Simulation summary

Crystal; Space group; Case; expt.; Theory; Remark; Result
SrBe4SnO7; P63mc; -; -; HSE06 hybrid DFT; -; calculated Eg 6.28 eV
rhombohedral Na₃ScCl₆ (sodium scandium chloride); #148; -; -; r2SCAN+rVV10; -; average volume per atom 24.2 Å³ per atom
orthorhombic Ta₃W₈N₁₈ (tantalum tungsten nitride); #38; (311) face; -; DFT (PBEsol); -; surface energy 2.44 J m-2
V3GaSi5; P3121; -; -; r2SCAN meta-GGA; -; "mass density 5.22 g/cm^3; energy above the lowest-energy combination of other phases 46 meV per atom; crystal binding energy relative to isolated atoms 4.86 eV atom⁻¹; N(EF) 0.33 per eV per atom"
trigonal LiYMgN₂ (lithium yttrium magnesium nitride); #156; (011̄2) face; -; r2SCAN meta-GGA; -; surface energy 1.33 J m-2
perovskite calcium iridate; -; -; CaIrO3 (Cmcm): saturation moment per atom = 0.008 μB (polycrystal, 5 K, SQUID magnetometry); r2SCAN meta-GGA; the magnetic order is undecided; "maximum local moment m_max 0.43 μB; magnetic polarization J 0.00 T; FM stabilisation energy against the most favourable competing order 0.0 meV per magnetic atom"
hexagonal V₄SiC₃; #194; (101̄2) face; -; r2SCAN meta-GGA; -; surface energy 1.95 J m-2
triclinic Mn₂Fe₇Si₃ (manganese iron silicide); #2; (101̄) face; -; r2SCAN meta-GGA; -; surface energy 2.00 J m-2
orthorhombic Sc₂TeSe₂; #70; -; -; r2SCAN+rVV10; -; "mass density 4.81 g/cm^3; energy above the lowest-energy combination of other phases 16 meV per atom; crystal binding energy relative to isolated atoms 5.05 eV atom⁻¹"
triclinic Na₂CrGe₈Te₁₁; #1; (100) face; -; r2SCAN meta-GGA; -; surface energy 0.21 J m-2
tetragonal indium sulfide; #141; Cuᵢ; -; r2SCAN+rVV10; -; "ΔV on adding one Cu atom -3.7 Å^3; Cu-induced change in net cell magnetic moment (one atom added) 0.00 μB"
tetragonal Na₂Ca(O₂)₂; #122; -; -; r2SCAN meta-GGA; -; average volume per atom 13.4 Å³ per atom
Ag2Mg2AlV3O12; Cc; (010) surface; -; DFT (PBEsol); -; surface energy 0.63 J m-2
triclinic CsSn₁₅Te₁₅I; #1; -; -; r2SCAN meta-GGA; -; bulk elastic modulus 22 GPa
monoclinic Y₂AlIrMo₂O₁₂; #4; (103) face, on: cation; -; r2SCAN meta-GGA; -; "cation-site H₂O adsorption energy -1.61 eV; cation-site NH₃ adsorption energy -2.11 eV; ΔΔE_ads(H₂O − NH₃) at a metal/metalloid ion site 0.50 eV"
trigonal CuNi₂GeTe₈; #164; -; -; r2SCAN+rVV10; -; average volume per atom 23.8 Å³ per atom